Calculated properties

ordered In$_{0.25}$Sc$_{0.375}$Al$_{0.375}$N in Pm (on the lattice of In2Ga3Al3N8) was studied in PBEsol, where its calculated minimum direct band gap equals 1.823 eV. Within SevenNet-l3i5 (machine-learned potential), ordered PbZr$_{0.5}$Hf$_{0.5}$O$_3$ in P4mm (at 7.5 GPa) is found to have a V/N of 14.1 Å3/atom. Within PBEsol, WCr$_2$Si$_6$ in C222 (-1% biaxial strain in the (001) plane) is found to have a lattice parameter along the a axis of 4.428 angstrom, a b-axis lattice constant of 7.622 angstrom, a cell length c of 6.442 angstrom, a ρ of 6.970 g/cc, a mean NN distance of 2.465 angstrom and a shortest bond length from W to its first coordination sphere of 2.540 angstrom. Within PBEsol, Cu3TaAs2I2 in Cmm2 (-0.75% biaxial strain in the (010) plane) is found to have a lattice parameter along the a axis of 8.010 angstrom, a b-axis lattice constant of 8.202 angstrom, a cell length c of 5.756 angstrom, a ρ of 6.808 g/cc, a mean NN distance of 2.442 angstrom and a shortest bond length from Cu to its first coordination sphere of 2.370 angstrom. Within TPSS, TaVWN$_3$ in Amm2 (+2.4% uniaxial strain along [001], other dimensions held) is found to have a near-Fermi-level density of states (DOS, window half-width ≈ 0.2 eV) of 0.450 states/eV per atom. ZrTi3O8 in P1 was studied in PBEsol, where its m$_e$* equals 2.28 m_0. Within PET-OMAD-S (machine-learned potential), a sheet of PtSe$_2$ (+1% uniaxial strain in its plane, at right angles to a shortest lattice vector, other dimensions held) (remark: without LO-TO splitting) is found to have a highest-frequency Γ mode without LO–TO splitting of 236 cm⁻¹. Within MACE-MPA-0+D3(BJ) (machine-learned potential), tetragonal rutile SnO$_2$ (at 8 GPa) is found to have an elastic stiffness c44 of 95.68 GPa. Measurements on SnO2 (P42/mnm) at ambient pressure find a C44 of 103.1 GPa (single crystal, 300 K).